Simulation summary

1. UCuP2 in P4/nmm: PBEsol formation energy per atom -0.63 eV atom⁻¹
2. anticotunnite dimagnesium silicide, +1.6% uniaxial deformation along [001]: r²SCAN+rVV10 electronic density of states near the Fermi level (within about 0.4 eV) 0.175 states/eV per atom
3. CaMg$_3$La$_2$Ni$_4$ in C222: N12 electronic density of states near the Fermi level (within about 0.2 eV) 0.666 states/eV per atom
4. trilithium vanadate (Li$_3$VO$_4$) in I4/mmm: PET-OMat-S (machine-learned potential) stiffness matrix element C44 93.23 GPa, Poisson's ratio (Voigt–Reuss–Hill average) 0.169, isotropic aggregate V$_P$ 7.621 km s⁻¹, shear sound speed (polycrystalline) 4.808 km s⁻¹, θ$_D$^el 773.0 K
5. GdTaS$_4$ in C2/c: SevenNet-0 (machine-learned potential) V/N 22.4 Å^3/atom
6. Cr3Co in Pm-3n: r2SCAN (remark: doubtful) formation energy per atom 0.28 eV atom⁻¹
7. zirconium trisulphide (ZrS$_3$) in Cmcm, +0.5% uniaxial deformation along [001]: LDA harmonic mean of the directional hole effective masses 1.167 m0 [measured: unstrained ZrS3 (P21/m): hole mass = 0.87 m_e (along b, nano-ARPES)]
8. CoMoSe$_4$ in P2/c: r2SCAN (remark: without LO-TO splitting) top zone-centre optical mode 281 1/cm
9. Ga$_4$Al$_3$N$_4$As$_3$ in R3m: PBEsol formation energy per atom -0.29 eV atom⁻¹
10. alpha-nickel(II) molybdate, (100) biaxial strain, ε = +1.6%: SevenNet-l3i5 (machine-learned potential) V/N 13.0 Å^3/atom
11. Sc$_2$GeO$_5$ in C2/c: rigid-ion Morse (force field) V/N 12.7 Å^3/atom [measured: volume = 12.69 Å³/atom (diffraction)]
12. WC-type NbN in P-6m2, +1.5% shear strain between [0001] and [11-20]: r2SCAN electronic density of states near the Fermi level (within about 0.2 eV) 0.090 states/eV per atom, E$_{strained}$ − E$_{unstrained}$ 1.760 meV/atom, tangential stress 3.402 GPa